Calculated properties

| Crystal | Symmetry | System | Functional | Remark | Result | expt. |
|---|---|---|---|---|---|---|
| Ga4Al2AsSb5 | C2 | - | HSE06 | - | d_min(Sb–first shell) 2.631 Å; d_max from Sb to its first coordination shell 2.672 Å | - |
| AuCoCl3 | Cmc2_1 | - | rev-vdW-DF2 | - | maximum site-projected spin moment 2.326 μB | - |
| TiMoSi6C8 | R3m | - | r2SCAN | - | a 3.109 Å; lattice parameter c 63.00 Å; density 3.857 g/cm3; mean nearest-neighbour (NN) spacing 1.906 Å; d_min(Ti–first shell) 1.980 Å; d_max from Ti to its first coordination shell 2.110 Å | - |
| Ni5Co2SiGe3 | P3m1 | - | LDA | doubtful: it includes the strain energy of another functional's geometry | formation enthalpy -0.3 eV atom⁻¹ | - |
| MgCd2Zn2O5 | C222 | - | r2SCAN | - | density 5.649 g/cm3; mean nearest-neighbour (NN) spacing 2.019 Å; a 4.775 Å; b lattice parameter 23.67 Å; lattice parameter c 4.783 Å | - |
| ordered K1.5Rb1.5H2F | C2 | - | PBEsol | - | transverse sound velocity v_t of the polycrystalline aggregate 2.135 km s⁻¹; elastic Debye temperature θ_D 249.0 K | - |
| Li2CN2 | I4/mmm | (001) biaxial strain, ε = +1% | PET-OMat-S (machine-learned potential) | - | average volume per atom 12 Å3/atom | unstrained Li2CN2 (I4/mmm): volume = 11.78 Å³/atom (diffraction) |
| NiIn4 | I4_1/a | - | PBEsol | doubtful: this method may have relaxed the cell to another structure than the given one | density 7.851 g/cm3; mean nearest-neighbour (NN) spacing 2.638 Å; a 6.018 Å; lattice parameter c 12.10 Å; average Ni-site bond length (8 nearest neighbors) 2.643 Å | - |
| PbGe2Si5 | Pmm2 | at 4 GPa | TASK | doubtful: the gap is so narrow that the bands may be crossed or inverted | calculated minimum direct energy gap 0.430 eV | - |
| Ga5AlSb3As3 | P3m1 | - | PBEsol | - | average volume per atom 26 Å3/atom | - |
| CsPtF6 | R-3m | under uniaxial strain of -1% in the [1-100] direction | r2SCAN | - | average volume per atom 18 Å3/atom | - |
| ordered InTe0.5Se0.5 | P-6m2 | ordered, space group P-6m2, 0% unlike pairs | rev-vdW-DF2 | - | energy relative to the P-6m2 ordering with 33% unlike pairs 0.767 meV/atom | - |
| ScNbMn2 | P4/mmm | - | SevenNet-0 (machine-learned potential) | - | softest optical mode frequency at q = 0 (negative if unstable) 95.09 cm-1 | - |
| Fe2Ni | Immm | - | PBEsol | - | net magnetic moment μ 1.9 μB per atom | - |
| SnS2 | Fd-3m | +3.6% shear strain between [001] and [110] | r2SCAN | - | electron effective mass 0.40 m0 | - |
| FeSnNi6 | P4/mmm | - | MACE-MPA-0 (machine-learned potential) | - | softest optical mode frequency at q = 0 (negative if unstable) 75.40 cm-1 | - |
| AgNi8In3 | R3m | pressure: 10 GPa | PET-OMAD-S (machine-learned potential) | - | average volume per atom 12 Å3/atom | - |
| Bi2SbS2 | C2/m | (001) biaxial strain, ε = +3% | HSE06 | - | calculated E_g 0.7 eV | - |
| Ir7Sn | Fm-3m | - | OFR2 | - | average volume per atom 15 Å3/atom | - |
| Ta4AuC2As | P-6m2 | - | PBEsol | - | formation enthalpy -0.6 eV atom⁻¹ | - |
| BaRu2Ge2 | Fddd | under biaxial strain of +3% in the (010) plane, other dimensions fixed | PBEsol+DMFT | - | max. long-lived d moment (PM state) 0.042 μB; maximum instantaneous local moment of a d shell 1.445 μB; ratio of the quasiparticle effective mass to the band mass 1.141 | - |
| FeSn2 | Fddd | - | PBEsol | doubtful: the average over energy may be far from the value at the Fermi level itself, and can even change the other way | density of states within about 0.4 eV of the Fermi energy 0.741 states/eV per atom | - |
| ordered In0.5Al0.5P0.5As0.5 | P3m1 | uniaxial ε_[1-100] = +3%, ε_⊥ = 0 | MGGAC | doubtful | electron effective mass 0.37 m0 | - |
| C2F4 | P2_1/c | pressure: 2 GPa | r²SCAN+D3(BJ) | - | electron effective mass 1.92 m0 | - |